DFT results

Crystal & Space group & System & Method & Remark & Result & experiment \\
\hline
gamma-manganese(III) oxyhydroxide & P2$_1$/c & - & r²SCAN & - & formation energy from the elements -1.7 eV atom⁻¹ & formation enthalpy -577 kJ/mol (monoclinic, 298 K) \\
As$_2$PoTe$_2$ & C2/m & - & r2SCAN+rVV10 & - & volumetric mass density 6.86 g/cm³; ΔE vs. competing phases 31 meV per atom; E$_{coh}$ 2.69 eV atom⁻¹ & - \\
TlBSe$_2$S & Cc & - & optB86b-vdW & - & calculated E$_g$ 0.8 eV & - \\
Na$_2$Ga$_2$Se$_3$ & C2/m & - & r²SCAN & - & formation energy from the elements -1.0 eV atom⁻¹ & - \\
B-V2O5 & C2/c & - & r2SCAN+rVV10 & - & volumetric mass density 4.29 g/cm³; ΔE vs. competing phases 19 meV per atom; E$_{coh}$ 5.93 eV atom⁻¹ & V2O5 (Pmmn): density 3.34 g/cm³, cohesive energy 5.6292 eV per atom (0 K) \\
Ba$_6$Co$_5$NbO$_{17}$ & P$\bar{4}$2m & - & r2SCAN+U & - & maximum local moment m$_{max}$ 2.92 μ_B; magnetisation μ$_{0M}$ 0.00 T; unsigned degree of spin polarisation at E$_F$ 0.0 %; FM stabilisation energy against the most favourable competing order -58 meV per magnetic atom & - \\
CuAl$_3$Te$_5$ & C222$_1$ & - & r2SCAN+rVV10 & - & volumetric mass density 4.92 g/cm³; ΔE vs. competing phases 7 meV per atom; E$_{coh}$ 3.56 eV atom⁻¹ & - \\
LuCoB$_2$ & Pnma & - & PBE & - & magnetic moment 0.0 μ_B/atom & - \\
caesium hexafluorosilicate (Cs$_2$SiF$_6$) & Fm$\bar{3}$m & - & r²SCAN & - & volume 20 Å^3/atom & volume 19.52 Å³/atom (diffraction) \\
AlSiO$_2$(PO$_4$) & I222 & - & PBE & - & magnetic moment 0.0 μ_B/atom & - \\
TlGaAlF$_7$ & C2/m & - & r2SCAN+rVV10 & - & formation energy from the elements -3.1 eV atom⁻¹ & - \\
Cs$_4$BSe$_2$I$_3$ & P4/mmm & - & r²SCAN & - & volumetric mass density 3.94 g/cm³; ΔE vs. competing phases 45 meV per atom; E$_{coh}$ 3.12 eV atom⁻¹ & - \\
(PH$_4$)(PF$_3$)$_2$(PO$_2$F$_2$) & C2 & - & r2SCAN+rVV10 & - & volume 13 Å^3/atom & - \\
Cs2AuI7 & I4/mmm & - & PET-MAD, harmonic (on a structure that the potential relaxed and DFT didn't) & - & minimum optical mode frequency at Γ from a machine-learning force field (MLFF, imaginary modes negative) -6 cm^-1; maximum phonon frequency at Γ from a machine-learned interatomic potential (no NAC) 191 cm^-1; lowest vibrational wavenumber among modes that double the unit cell (machine-learned force field, negative when imaginary) 6 cm^-1; upper limit of the phonon spectrum predicted by an ML potential 192 cm^-1 & - \\
KFe$_2$SbO$_5$ & R3 & - & r2SCAN+U & the magnetic order is undecided & magnetic moment 0.6 μ_B/atom & - \\
Ca$_2$HfO$_4$ & Pbam & - & r2SCAN+rVV10 & - & calculated E$_g$ 4.3 eV & - \\
PrIr2B2 & Fddd & - & PBE & - & shear modulus 54 GPa; Young's modulus 148 GPa & - \\
Ba2Ni3F12 & P-1 & gap: HSE06, wavelength: 589, thickness: 500 & r2SCAN+U & - & calculated Kane energy E$_P$ of the lowest direct interband transition 0.00 eV & - \\
TlLi₂N & Fm3̄m & - & r²SCAN & - & volumetric mass density 7.11 g/cm³; electronic density of states at the Fermi level N(E$_F$) 0.01 per eV per atom & - \\
Ca$_4$Mn$_2$As$_2$Se$_3$ & P$\bar{3}$m1 & - & r2SCAN+rVV10 & - & formation energy from the elements -1.7 eV atom⁻¹ & - \\
RhThI & P4/nmm & - & r2SCAN+rVV10 & - & volumetric mass density 8.89 g/cm³; ΔE vs. competing phases 88 meV per atom; E$_{coh}$ 5.58 eV atom⁻¹; electronic density of states at the Fermi level N(E$_F$) 0.48 per eV per atom & - \\
CsAu$_3$S$_2$ & P6$_3$/mmc & - & r²SCAN & - & formation energy from the elements -0.5 eV atom⁻¹ & - \\
BaPtGe & I4$_1$md & - & PBE & - & formation energy from the elements -0.8 eV atom⁻¹ & - \\
CeFe3Pd12 & R-3m & - & r²SCAN & - & magnetic moment 0.8 μ_B/atom & - \\